First-principles data

r2SCAN meta-GGA predicts that NbNiPt intermetallic [C2/c] (remark: without LO-TO splitting) has a highest phonon wavenumber at q = 0 (without LO–TO splitting) of 275 cm-1.

HSE06 hybrid DFT predicts that InAl3As2Sb2 [R3m] (same cell size and shape as InAl3P2Sb2) (remark: without LO-TO splitting) has a highest phonon wavenumber at q = 0 (without LO–TO splitting) of 386 cm-1.

DFT (PBEsol) predicts that VCr intermetallic [Pm-3m] (same cell size and shape as VMo) has a net spin moment of 0.0 μB per atom.

rVV10 predicts that the aluminum tin oxide Al2Sn4O11 [P-1] has a ρ of 5.279 g/cm3, a nearest-neighbor distance averaged over all atoms of 1.952 Å, a lattice parameter along the a axis of 4.087 Å, a lattice constant b of 5.603 Å, a c-axis lattice parameter of 10.58 Å and a Sn-site bond length averaged over the 4 nearest neighbours of 2.084 Å.

HSE06 hybrid DFT predicts that the scandium zirconium titanium phosphide ScZrTi2P2 [I4mm] has an E_form of -1.3 eV atom⁻¹.

DFT (PBEsol) predicts that BaZrAsPO8 [Cm] (under biaxial strain of -0.8% in the (001) plane) (remark: without LO-TO splitting) has a highest phonon wavenumber at q = 0 (without LO–TO splitting) of 1125 cm-1.

DFT-LDA gives gamma-InSe [R3m] (under biaxial strain of -1.2% in the (0001) plane) a cell volume per atom of 28 A^3/atom.

DD-PBE0+SOC gives the bismuth tungsten oxide Bi2WO6 [Aea2] (at 2 GPa) a calculated energy band gap of 3.3 eV.

MACE-MPA-0+D3(BJ) (machine-learned potential) predicts that ordered Cd0.75Zn0.25O [P-43m] (under biaxial strain of +0.5% in the (110) plane) has a cell volume per atom of 15 A^3/atom.

r2SCAN meta-GGA predicts that AgSiAs [R3m] (same cell size and shape as AgSiP) has a nearest-neighbor distance averaged over all atoms of 2.313 Å and an As-site bond length averaged over the 4 nearest neighbours of 2.336 Å.

r2SCAN meta-GGA predicts that Y2ScAg3 intermetallic [P4/mmm] has a ρ(300 K) of 21 uOhm cm.

AM05 predicts that Mg3Cd3HfO8 [C2/m] has an E_form of -2.1 eV atom⁻¹.

DFT-LDA gives CNH6F [R3m] (under biaxial strain of +1.5% in the (0001) plane) an E(ε) − E(0) of 0.460 meV atom⁻¹ and an average in-plane stress (tensile positive) of 0.740 GPa.

DFT (PBEsol) predicts that the sodium gold telluride NaAuTe [P6_3mc] has an E_form of -0.5 eV atom⁻¹.

r2SCAN meta-GGA predicts that KYPo2 [P63/mmc] has a reciprocal of the direction-averaged inverse hole effective mass of 0.337 m₀.

DFT (PBEsol) gives Y3PdAg2 intermetallic [P-3m1] (remark: without LO-TO splitting) a highest phonon wavenumber at q = 0 (without LO–TO splitting) of 155 cm-1.

DFT (PBEsol) predicts that the sodium calcium phosphide NaCaP [P-62m] has a reciprocal of the direction-averaged inverse hole effective mass of 0.437 m₀, a VRH shear modulus G of 33.22 GPa, a Hill Young's modulus E_H of 80.14 GPa, an elastic constant C11 of 85.20 GPa and an elastic constant C12 of 24.48 GPa.

Stillinger-Weber (force field) gives Cd4HgSSeTe3 [Cm] a VRH shear modulus G of 23.11 GPa, a Hill Young's modulus E_H of 59.67 GPa, a highest zone-center phonon frequency of the computed cell of 343.9 cm-1, a mixing energy relative to Cd5SSeTe3 and Hg5SSeTe3 in the Cm structure of -11.38 meV atom⁻¹, a ν_VRH of 0.291 and a longitudinal wave velocity of the polycrystalline aggregate of 3.556 km s⁻¹.

PET-MAD-S 1.6 (machine-learned potential) gives Ag2Zn3Al intermetallic [R-3m] a VRH shear modulus G of 37.03 GPa, a Hill Young's modulus E_H of 98.03 GPa, an elastic constant C11 of 141.9 GPa, an elastic constant C12 of 69.00 GPa, an elastic constant C13 of 64.11 GPa and an elastic constant C33 of 155.4 GPa.

HSE06 hybrid DFT predicts that the iron germanide Fe9Ge [C2/m] (at 5 GPa) has a calculated energy band gap of 0.0 eV.

HSE06 hybrid DFT predicts that InZr4Cu intermetallic [P4/mmm] has a cell volume per atom of 21 A^3/atom.

r2SCAN meta-GGA predicts that Sr2HgO2Cl2 [C2/m] (under biaxial strain of +0.5% in the (001) plane) has a cell volume per atom of 22 A^3/atom.

r2SCAN meta-GGA gives SrCu2SiS3Se [P1] (under biaxial strain of -0.8% in the (001) plane) a lattice parameter along the a axis of 5.910 Å, a lattice constant b of 5.944 Å, a c-axis lattice parameter of 6.226 Å, a ρ of 4.106 g/cm3, a nearest-neighbor distance averaged over all atoms of 2.292 Å and a distance from selenium to the closest atom in its first coordination shell of 2.282 Å.

PET-OMat-S (machine-learned potential) gives the silver gold telluride Ag3AuTe2 [R32] a cell volume per atom of 30 A^3/atom. Measurements on Ag3AuTe2 (I4132) find a volume of 23.30 Å³/atom (diffraction).